Computed values

Crystal & Symmetry & System & Method & Result & measured \\
\hline
tricopper arsenide (Cu$_{3}$As) & #221 & - & HSE06 & a-axis lattice constant 4.593 Å; mass per unit volume 4.550 g/cm³; mean NN distance 2.297 Å & Cu3As (domeykite, I-43d): density 7.95 g/cm³ (calculated from cell, X-ray) \\
tin(II) sulfide (SnS) & #36 & at a pressure of 2 GPa & r2SCAN+rVV10 & a-axis lattice constant 3.975 Å; cell length b 11.22 Å; c-axis lattice parameter 4.174 Å; mass per unit volume 5.378 g/cm³; mean NN distance 2.595 Å; shortest Sn nearest-neighbour distance 2.595 Å & SnS (orthorhombic, Pnma) at ambient pressure: density 5.22 g/cm³ (298 K) \\
4H-silicon carbide & #186 & at a pressure of 5 GPa & r²SCAN & a-axis lattice constant 3.055 Å; c-axis lattice parameter 10.00 Å; mass per unit volume 3.293 g/cm³; mean NN distance 1.871 Å; shortest C nearest-neighbour distance 1.870 Å; longest C–neighbour distance in the first coordination sphere 1.881 Å & SiC (4H, P63mc) at ambient pressure: a = 3.073, c = 10.05 Å, density 3.2 g/cm³ \\
PbCdSn$_{2}$Se$_{4}$ (lead cadmium tin selenide) & #12 & - & PBEsol & a-axis lattice constant 13.77 Å; cell length b 4.196 Å; c-axis lattice parameter 7.289 Å; mass per unit volume 6.988 g/cm³; mean NN distance 2.893 Å; β (conventional cell) 100.0 degrees & - \\
YHfN$_{2}$ (yttrium hafnium nitride) & #166 & - & r²SCAN & a-axis lattice constant 3.298 Å; c-axis lattice parameter 16.41 Å; mass per unit volume 9.524 g/cm³; mean NN distance 2.307 Å & - \\
LiCuAl$_{2}$Se$_{4}$ (lithium copper aluminum selenide) & #82 & - & HSE06 & a-axis lattice constant 5.724 Å; c-axis lattice parameter 10.96 Å; mass per unit volume 4.071 g/cm³; mean NN distance 2.421 Å & - \\
lithium orthoniobate (Li$_{3}$NbO$_{4}$) & #139 & -1.5% equibiaxial strain in (110) & r²SCAN & a-axis lattice constant 4.090 Å; c-axis lattice parameter 8.327 Å; mass per unit volume 4.238 g/cm³; mean NN distance 1.996 Å; shortest O nearest-neighbour distance 1.908 Å; longest O–neighbour distance in the first coordination sphere 2.255 Å & - \\
Ga$_{2}$Na$_{2}$O$_{2}$SSe & #6 & +1% equibiaxial strain in (001) & r²SCAN & a-axis lattice constant 5.704 Å; cell length b 3.772 Å; c-axis lattice parameter 7.188 Å; mass per unit volume 3.527 g/cm³; mean NN distance 2.102 Å; shortest Na nearest-neighbour distance 2.345 Å & - \\
GaAl$_{2}$B$_{2}$P$_{5}$ & #8 & under uniaxial strain of +4.5% in the [010] direction & HSE06 & a-axis lattice constant 18.98 Å; cell length b 3.721 Å; c-axis lattice parameter 4.991 Å; mass per unit volume 2.930 g/cm³; mean NN distance 2.123 Å; shortest Ga nearest-neighbour distance 2.329 Å & - \\
HfZrSnSe$_{6}$ (hafnium zirconium tin selenide) & #149 & -1.5% equibiaxial strain in (0001) & r2SCAN+D3(BJ) & a-axis lattice constant 6.477 Å; c-axis lattice parameter 6.310 Å; mass per unit volume 6.246 g/cm³; mean NN distance 2.671 Å; shortest Zr nearest-neighbour distance 2.687 Å; longest Zr–neighbour distance in the first coordination sphere 2.687 Å & - \\
ZrMo2O8 & Pmn21 & -1% uniaxial strain along [001] & r²SCAN & a-axis lattice constant 5.924 Å; cell length b 7.368 Å; c-axis lattice parameter 9.102 Å; mass per unit volume 3.437 g/cm³; mean NN distance 1.781 Å; shortest Mo nearest-neighbour distance 1.693 Å & ZrMo2O8 (Pmn21): a = 5.879, b = 7.329, c = 9.13 Å (295 K, powder X-ray diffraction, on the paper's own axes); unstrained ZrMo2O8 (monoclinic, C2/c): density 4.771 g/cm³ (powder, X-ray density, X-ray diffraction) \\
CrAu$_{3}$ intermetallic & #221 & - & r²SCAN & a-axis lattice constant 4.089 Å; mass per unit volume 15.61 g/cm³; mean NN distance 2.891 Å; Au–neighbour distance averaged over the 12 closest atoms 2.891 Å & - \\
Ta4WCr & P4/mmm & - & PBEsol & a-axis lattice constant 3.174 Å; c-axis lattice parameter 9.659 Å; mass per unit volume 16.38 g/cm³; mean NN distance 2.721 Å; Ta–neighbour distance averaged over the 14 closest atoms 2.953 Å & - \\
SnGe$_{2}$Sb$_{2}$Te$_{6}$ & #160 & at a pressure of 2 GPa & r2SCAN+rVV10 & a-axis lattice constant 4.207 Å; c-axis lattice parameter 62.47 Å; mass per unit volume 6.624 g/cm³; mean NN distance 2.918 Å; shortest Ge nearest-neighbour distance 2.793 Å; longest Ge–neighbour distance in the first coordination sphere 2.794 Å & - \\
Ge$_{2}$N$_{2}$O & #9 & - & r²SCAN & a-axis lattice constant 9.838 Å; cell length b 5.405 Å; c-axis lattice parameter 5.899 Å; mass per unit volume 4.743 g/cm³; mean NN distance 1.794 Å; β (conventional cell) 122.3 degrees & - \\
zinc(II) selenide (ZnSe) & - & - & r²SCAN & a-axis lattice constant 5.666 Å; mass per unit volume 5.271 g/cm³; mean NN distance 2.453 Å; Se–neighbour distance averaged over the 4 closest atoms 2.453 Å & a = 5.667 Å (zinc blende, 300 K), density 5.266 g/cm³ \\
LaAuO$_{3}$ (lanthanum gold oxide) & #11 & - & r²SCAN & a-axis lattice constant 3.971 Å; cell length b 6.595 Å; c-axis lattice parameter 6.221 Å; mass per unit volume 8.086 g/cm³; mean NN distance 2.083 Å; β (conventional cell) 104.6 degrees & - \\
La$_{3}$Sn intermetallic & #221 & - & PBEsol & a-axis lattice constant 4.945 Å; mass per unit volume 7.351 g/cm³; mean NN distance 3.497 Å; La–neighbour distance averaged over the 12 closest atoms 3.497 Å & a = 5.125 Å (diffraction) \\
CdPb3Sn2Se6 & Pm & at 3 GPa & PBEsol & a-axis lattice constant 5.921 Å; cell length b 4.143 Å; c-axis lattice parameter 12.44 Å; mass per unit volume 7.864 g/cm³; mean NN distance 2.888 Å; mean bond length between the Se site and its 6 nearest neighbours 2.942 Å & - \\
Ta$_{5}$Mo intermetallic & #10 & - & r²SCAN & a-axis lattice constant 2.862 Å; cell length b 4.600 Å; c-axis lattice parameter 8.018 Å; mass per unit volume 15.74 g/cm³; mean NN distance 2.797 Å; Mo–neighbour distance averaged over the 8 closest atoms 2.807 Å & - \\
gold(III) phosphate (AuPO$_{4}$) & #15 & - & r²SCAN & a-axis lattice constant 7.729 Å; c-axis lattice parameter 7.728 Å; mass per unit volume 5.702 g/cm³; mean NN distance 1.618 Å; β (conventional cell) 97.74 degrees & - \\
NiAu intermetallic & #129 & at a pressure of 4 GPa & r²SCAN & a-axis lattice constant 2.845 Å; c-axis lattice parameter 6.799 Å; mass per unit volume 15.43 g/cm³; mean NN distance 2.506 Å; shortest Ni nearest-neighbour distance 2.372 Å; longest Ni–neighbour distance in the first coordination sphere 2.965 Å & - \\
Sc4As3Se & Pm-3m & - & r²SCAN & a-axis lattice constant 5.466 Å; mass per unit volume 4.918 g/cm³; mean NN distance 2.733 Å & - \\
Ta$_{10}$AgAu intermetallic & #12 & - & PBEsol & a-axis lattice constant 6.808 Å; cell length b 9.165 Å; c-axis lattice parameter 6.923 Å; mass per unit volume 16.77 g/cm³; mean NN distance 2.805 Å; β (conventional cell) 104.2 degrees & - \\
cadmium silicon phosphide chalcopyrite & - & - & HSE06 & a-axis lattice constant 5.694 Å; c-axis lattice parameter 10.49 Å; mass per unit volume 3.956 g/cm³; mean NN distance 2.333 Å; shortest Si nearest-neighbour distance 2.255 Å; longest Si–neighbour distance in the first coordination sphere 2.255 Å & a = 5.678 Å, density 4 g/cm³ (chalcopyrite) \\
TiHfSi$_{2}$O$_{8}$ & #21 & under uniaxial strain of -1.5% in the [010] direction & r²SCAN & a-axis lattice constant 5.191 Å; cell length b 9.395 Å; c-axis lattice parameter 5.197 Å; mass per unit volume 5.379 g/cm³; mean NN distance 1.807 Å; shortest Hf nearest-neighbour distance 1.995 Å & - \\
AlBN$_{2}$ & #115 & at a pressure of 2.5 GPa & r²SCAN & a-axis lattice constant 2.792 Å; c-axis lattice parameter 4.102 Å; mass per unit volume 3.417 g/cm³; mean NN distance 1.690 Å; shortest B nearest-neighbour distance 1.644 Å; longest B–neighbour distance in the first coordination sphere 1.644 Å & - \\
GaB$_{2}$NAs$_{2}$ & #156 & - & r²SCAN & a-axis lattice constant 3.326 Å; c-axis lattice parameter 8.198 Å; mass per unit volume 5.395 g/cm³; mean NN distance 1.885 Å & - \\
CaAlSi (calcium aluminum silicide) & #74 & - & PBEsol & a-axis lattice constant 5.382 Å; cell length b 5.482 Å; c-axis lattice parameter 7.709 Å; mass per unit volume 2.778 g/cm³; mean NN distance 2.859 Å & - \\
Bi$_{3}$Sr$_{6}$IBr$_{2}$ & #12 & - & r²SCAN & a-axis lattice constant 8.458 Å; cell length b 14.64 Å; c-axis lattice parameter 8.105 Å; mass per unit volume 5.080 g/cm³; mean NN distance 3.328 Å; β (conventional cell) 110.4 degrees & - \\
Cr3N & P6322 & -3% biaxial strain in the (0001) plane & r²SCAN & a-axis lattice constant 4.494 Å; c-axis lattice parameter 4.431 Å; mass per unit volume 7.285 g/cm³; mean NN distance 1.885 Å; shortest Cr nearest-neighbour distance 1.885 Å; longest Cr–neighbour distance in the first coordination sphere 1.885 Å & - \\
ZrHf$_{2}$Se$_{2}$Te$_{4}$ & #156 & under uniaxial strain of -1.6% in the [11$\bar{2}$0] direction & r2SCAN+D3(BJ) & a-axis lattice constant 3.900 Å; c-axis lattice parameter 19.83 Å; mass per unit volume 7.167 g/cm³; mean NN distance 2.785 Å; shortest Te nearest-neighbour distance 2.860 Å; longest Te–neighbour distance in the first coordination sphere 2.918 Å & - \\